DFT results

PBEsol run on Au (Fm-3m, No. 225) finished: atomic volume = 17.0 Å³/atom; vs expt.: volume 16.96 Å³/atom (diffraction)
EAM (force field) run on Au-Cu compound AuCu2 (P-3m1, No. 164) finished: atomic volume = 13.2 Å³/atom
LDA run on InGaAsSb (R3m, No. 160) finished: atomic volume = 27.8 Å³/atom
PET-OMat-S (machine-learned potential) run on In3P2As (Pm, No. 6) finished: atomic volume = 27.5 Å³/atom
PBEsol run on MgTaVO6 (magnesium tantalum vanadium oxide) (Amm2, No. 38) finished: atomic volume = 15.7 Å³/atom
PBEsol run on Zr4CN3 (Pm-3m, No. 221) finished: atomic volume = 12.0 Å³/atom
PBE run on Na3AgO (sodium silver oxide) (Pm-3m, No. 221) finished: atomic volume = 20.3 Å³/atom
PET-MAD-S 1.6 (machine-learned potential) run on Mg3InPt4Zn4 (Pmm2) finished: atomic volume = 16.3 Å³/atom
PET-OMat-S+D3(BJ) (machine-learned potential) run on Y2Sc2InN5 (yttrium scandium indium nitride) (C2/m, No. 12) finished: atomic volume = 12.8 Å³/atom
PET-OMat-S+D3(BJ) (machine-learned potential) run on Sb2Te3 (Pnma) finished: atomic volume = 31.8 Å³/atom; vs expt.: Sb2Te3 (R-3m): volume 31.97 Å³/atom (302 K, diffraction)
PBEsol run on Na2Ag2STe (P4mm, No. 99) finished: atomic volume = 22.0 Å³/atom
PBE run on alpha′-FeCo finished: atomic volume = 11.5 Å³/atom; vs expt.: volume 11.66 Å³/atom (diffraction)
r²SCAN+rVV10 run on CaCdC2O6 (R-3, No. 148) finished: atomic volume = 11.8 Å³/atom
Stillinger-Weber (force field) run on CdHgS2 (cadmium mercury sulfide) (R3m, No. 160) finished: atomic volume = 25.0 Å³/atom
PET-OMat-S (machine-learned potential) run on CdFeO2 (I4122) finished: atomic volume = 14.6 Å³/atom
PBE run on YIn2AlN4 (Pmm2) finished: atomic volume = 12.5 Å³/atom